With PBEsol, we obtain for PtNiAl2 (space group P21) (+1.6% biaxial strain in the (010) plane) (remark: doubtful) a density of states within about 0.2 eV of the Fermi level of 0.227 states/eV per atom.

With r²SCAN, we obtain for Li2CoTiO4 (space group C2/m, No. 12) a largest spin moment on one atom of 2.554 μB.

With LDA, we obtain for Ge2Ga2Te5 (space group P-3m1, No. 164) (-0.8% biaxial strain in the (0001) plane) (remark: doubtful) a density of states within about 0.2 eV of the Fermi level of 0.402 states/eV per atom.

With PET-OMAD-S (machine-learned potential), we obtain for Cu2NCl (space group C2) an energy of formation of 0.3 eV/atom.

Calculations on AlTaCo6 (space group P4/mmm, No. 123) with LDA yield a volume of 11 Å³/atom.

With MACE-MPA-0 (machine-learned potential), we obtain for Sc3InN4 (space group I4/mmm) (remark: without LO-TO splitting) a top optical phonon of 502 cm-1.

Calculations on ordered FeGe0.25Si0.75 (space group R3, No. 146) (+1% biaxial strain in the (0001) plane) with PBE yield a net moment of 0.5 μB/atom.

Calculations on ordered Si2.5Ge0.5C2 (space group P3m1, No. 156) with RPBE yield a density of states within about 0.2 eV of the Fermi level of 0.183 states/eV per atom.

Calculations on Ni3Sn3In (space group Cm) with PBE yield a density of states within about 0.2 eV of the Fermi level of 0.504 states/eV per atom.

Calculations on Ru2Cu (space group Fm-3m) with PBE yield an energy of formation of 1.1 eV/atom.

Calculations on TiMoAl6 (space group Cmmm, No. 65) with AM05 yield a density of states within about 0.2 eV of the Fermi level of 0.259 states/eV per atom.

With WC, we obtain for Tl2CdGeTe4 (space group I-42m, No. 121) (-2% uniaxial strain along [001]) a theoretical band gap of 0.0 eV.

Calculations on Ni2Bi3 (space group P-3m1) (on the lattice of Ni2In3) with PBE yield a mean distance to the nearest neighbour of 2.648 Å and a mean distance from the Bi site to its first shell of neighbours of 2.883 Å.

With PBEsol, we obtain for ZrO2 (space group P42/nmc) (+3% uniaxial strain along [110]) (remark: without LO-TO splitting) a top optical phonon of 632 cm-1. When unstrained ZrO2 (tetragonal, P42/nmc) is measured, the highest zone-centre phonon is 648 cm⁻¹ (powder, Raman spectroscopy).

Calculations on Nb3AlC2 (space group P6_3/mmc, No. 194) with r2SCAN+D3(BJ) yield a density of states within about 0.4 eV of the Fermi level of 0.267 states/eV per atom.

Calculations on ordered Ga0.5In0.5Sb (space group P3m1, No. 156) (+2% biaxial strain in the (0001) plane, other dimensions held) with PET-OMat-S (machine-learned potential) yield an energy relative to the unstrained cell of 7.809 meV/atom and a mean in-plane stress, positive in tension of 1.751 GPa.

With SevenNet-l3i5 (machine-learned potential), we obtain for CaCdMo2O8 (space group I-4, No. 82) (+1% biaxial strain in the (100) plane, other dimensions held) an energy relative to the unstrained cell of 1.444 meV/atom and a mean in-plane stress, positive in tension of 1.693 GPa.

Calculations on c-BN (+3% uniaxial strain along [111], other dimensions held) with CHGNet 0.3.0 (machine-learned potential) (remark: without LO-TO splitting) yield a top optical phonon of 757 cm-1. When unstrained BN (zinc blende, F-43m) is measured, the highest zone-centre phonon is 1055 cm⁻¹ (UV Raman).

With LDA, we obtain for SrAl2HfO6 (space group R32) (on the lattice of BaAl2HfO6) a mean electron mass of 0.60 m_e.

Calculations on In2AlSb2As (space group P3m1) with PBEsol yield a lowest optical phonon at the zone centre (negative if imaginary) of 32.36 cm⁻¹.

Calculations on RuVCN (space group P6_3mc, No. 186) with SevenNet-l3i5 (machine-learned potential) (remark: without LO-TO splitting) yield a top optical phonon of 923 cm-1.

With PBE, we obtain for InSc3O6 (space group Cm, No. 8) a hole mass (harmonic mean over directions) of 2.634 m_e.

With PBEsol, we obtain for ordered Sn0.3Si0.7 (space group I-4m2, No. 119) an energy of formation of 0.1 eV/atom.

Calculations on LiCdIn2 (space group F-43m) with revPBE yield a volume of 24 Å³/atom.